Q: What does sX-LDA give for Pt3Se4S4 [R3, no. 146]?
A: The computed band gap is 0.00 eV.

Q: What does r²SCAN give for Ca2AlNbO6 (calcium aluminum niobium oxide) [I4/m, no. 87]?
A: The computed band gap is 3.81 eV.

Q: What does HISS give for LaYAg2Te4 (lanthanum yttrium silver telluride) [P2_1, no. 4]?
A: The computed band gap is 1.65 eV.

Task: estimate the r2SCAN+rVV10 result for SrAu2GeS2Se2 [C2, no. 5] (at the lattice parameters of SrAg2GeS2Se2).
Answer: computed band gap 0.00 eV

Q: What does HSE03 give for Cu2ZnSnSe3S [Cm, no. 8] (at the lattice parameters of Cu2CdSnSe3S)?
A: The computed band gap is 0.50 eV.
In the lab, Cu2ZnSn(S0.25Se0.75)4 (alloy, kesterite, I-4) shows an optical gap of 1.1 eV (film, solar cell absorber, S/(S+Se) ratio by EDS, external quantum efficiency).

Q: What does HSE06 give for SnPbSi2Se6 [P312]?
A: The computed band gap is 0.63 eV.

Task: estimate the r2SCANh result for Ga3Al2N5 (gallium aluminum nitride) [I-4m2, no. 119].
Answer: computed band gap 3.68 eV
Measurements on Al0.4Ga0.6N (alloy, wurtzite, P63mc) find a band gap of 4.22 eV (film, 295 K, optical transmission).

Q: What does HSE06 give for Ba2Ga [I4/mcm]?
A: The computed band gap is 0.00 eV.